First-principles data

ordered Cd0.25Zn0.75Te (space group R3m, no. 160) was studied in GGA-PBE, where its ΔHf equals -0.45 eV/atom.
Within GGA-PBEsol, α′-NaO5V2 (initialized as orthorhombic Pmn2_1) is found to have a ΔHf of -2.41 eV/atom.
Within r²SCAN, BaO6Pb2Sr (space group Fm-3m, no. 225) (remark: doubtful: it includes the strain energy of another functional's geometry) is found to have a ΔHf of -1.86 eV/atom.
TaSiC2 (space group P3m1) was studied in DFT-LDA, where its ΔHf equals 0.06 eV/atom.
Within GGA-PBEsol, ordered InAs0.5Sb0.5 (space group P-4m2, no. 115) is found to have a ΔHf of -0.11 eV/atom.
cubic CsI3Sn (space group Pm-3m, no. 221) was studied in PET-OMat-S (machine-learned potential), where its ΔHf equals -1.08 eV/atom.
Within SevenNet-l3i5 (machine-learned potential), ordered Sc0.5Al0.5N (space group R-3m, no. 166) is found to have a ΔHf of -1.52 eV/atom.
GeSc2Se2Te2 (space group Imm2) was studied in GGA-PBEsol, where its ΔHf equals -0.99 eV/atom.
Within r²SCAN, ordered WSe0.5Te1.5 (space group P3m1, no. 156) (remark: doubtful: it includes the strain energy of another functional's geometry) is found to have a ΔHf of -0.21 eV/atom.
Within MACE-MPA-0 (machine-learned potential), CdNTe3 (space group C2/m, no. 12) (remark: doubtful: it includes the strain energy of another functional's geometry) is found to have a ΔHf of 0.41 eV/atom.
Sb2SSeI2 (space group Pmn21) was studied in PBE+D4 (remark: doubtful: it includes the strain energy of another functional's geometry), where its ΔHf equals -0.51 eV/atom.
Within revPBE, La2AuGe3Si3 (space group Amm2) is found to have a ΔHf of -0.36 eV/atom.
Within SCAN, AlAs6GaIn4 (space group P3m1, no. 156) (remark: doubtful: it includes the strain energy of another functional's geometry) is found to have a ΔHf of -0.36 eV/atom.
Within GGA-PBEsol, CaCH2S3Cl (space group C2/m, no. 12) is found to have a ΔHf of -0.67 eV/atom.
Within r²SCAN, Hf2O6Zr (space group Immm, no. 71) (remark: doubtful: it includes the strain energy of another functional's geometry) is found to have a ΔHf of -3.72 eV/atom.
Ba3Bi3Cd2 (space group P-4m2, no. 115) was studied in PET-OMAD-S (machine-learned potential), where its ΔHf equals -0.49 eV/atom.
In2O3 (space group Fdd2, no. 43) was studied in GGA-PBEsol, where its ΔHf equals -1.55 eV/atom. In experiments on In2O3 (Ia-3), the formation enthalpy is -925.8 kJ/mol (298 K, Kubaschewski thermochemical tables).
Sc2Sb2Se3Te3 (space group Cm) was studied in PBE+D3(BJ), where its ΔHf equals -0.71 eV/atom.
K2S4ZnZr (space group F-43m, no. 216) was studied in GGA-PBE, where its ΔHf equals -0.98 eV/atom.
Ag5CuBi2 (space group Pm) was studied in PET-MAD-S 1.6 (machine-learned potential), where its ΔHf equals 0.13 eV/atom.
NbO10Sb2Ta (space group Pm, no. 6) was studied in r²SCAN, where its ΔHf equals -2.16 eV/atom.
zinc-blende Si0.5Ge0.5 was studied in revTPSS, where its ΔHf equals 0.03 eV/atom.
LiLaSn2O6 (space group I-42m) was studied in SevenNet-0 (machine-learned potential), where its ΔHf equals -2.09 eV/atom.
Within GGA-PBEsol, wurtzite GaN is found to have a ΔHf of -0.61 eV/atom. In the lab, GaN (P63mc) shows a formation enthalpy of -0.85 eV/atom.